1. Pd3NiSi2 [P-4m2]: r2SCAN meta-GGA free-carrier plasma energy averaged over all directions 6.405 eV, unscreened plasma energy in the basal plane 6.846 eV, Drude plasma energy ħω_p along the c axis 5.418 eV, (ρλ)_avg over directions 9.346 10⁻¹⁶ Ω m², in-plane ρλ product 7.811 10⁻¹⁶ Ω m², (ρλ)_c 15.40 10⁻¹⁶ Ω m²
2. Ga3HfPt3Zr2 [Amm2, No. 38]: PET-OMAD-S (machine-learned potential) (remark: without LO-TO splitting) ω_max(Γ) 212 cm⁻¹
3. NiPdPt8 [P4/m, No. 83], +1.6% (001) biaxial strain, out-of-plane dimension fixed: EAM (force field) (remark: without LO-TO splitting) ω_max(Γ) 181 cm⁻¹
4. D022 TiAl3 [I4/mmm]: DFT (PBEsol) electronic density of states near the Fermi level (within about 0.2 eV) 0.434 states/eV per atom, average Fermi velocity 4.646 10⁵ m/s
5. Ta2Mo4CrWN4 [I4mm]: DFT-LDA electronic density of states near the Fermi level (within about 0.4 eV) 0.398 states/eV per atom, electron spin polarization in an energy window around E_F 23.35 %, maximum local spin moment 2.226 μB
6. C2Ge2Mn3Ta [P3m1, No. 156]: r2SCAN meta-GGA electronic density of states near the Fermi level (within about 0.2 eV) 0.330 states/eV per atom, electron spin polarization in an energy window around E_F -35.79 %, maximum local spin moment 2.438 μB
7. ordered LiTlS0.5Te1.5 [C2, No. 5], +1% (001) biaxial strain, out-of-plane dimension fixed: r2SCAN meta-GGA calculated smallest valence-to-conduction band gap at the same k-point 0.910 eV
8. chalcopyrite AlCuS2, +1% strain applied along the [001] axis: r2SCAN+D3(BJ) calculated smallest valence-to-conduction band gap at the same k-point 2.335 eV; vs experimental value: unstrained AlCuS2 (I-42d): band gap = 3.49 eV (300 K, optical)
9. SrLa2S2F4 [I4/mmm]: HISS+SOC electron effective mass m* 0.46 m₀
10. CoCr3 [Pmmm, No. 47]: PBEsol+DMFT largest persistent d-electron local moment in the paramagnet 0.258 μB, maximum equal-time d-shell moment 2.001 μB, quasiparticle mass enhancement 1.389
11. Ag2BaGaMg [Imm2, No. 44]: PET-MAD-S 1.6 (machine-learned potential) (remark: doubtful: it relaxed to a cell whose proportions differ from the given one's by over 8%; without LO-TO splitting) ω_max(Γ) 224 cm⁻¹
12. CaHf2Pt3 [P4/mmm, No. 123]: DFT (PBEsol) mean atomic volume 19 Å3/atom
13. Al5Cr [P6322, No. 182]: PET-OMAD-S (machine-learned potential) mean atomic volume 14 Å3/atom
14. Hf3O8Si [I-42m, No. 121], in the unit cell of Hf3GeO8: HSE06+BSE lowest direct exciton binding energy 0.802 eV, optical gap (lowest bright exciton) 5.967 eV, index of refraction at 589 nm (excitons included) 2.121
15. ordered HgSe0.2Te0.8 [I-4, No. 82]: Stillinger-Weber (force field) bulk modulus B_0 44 GPa
16. Al2Cu3Ni [Cmmm, No. 65]: optB88-vdW mean atomic volume 13 Å3/atom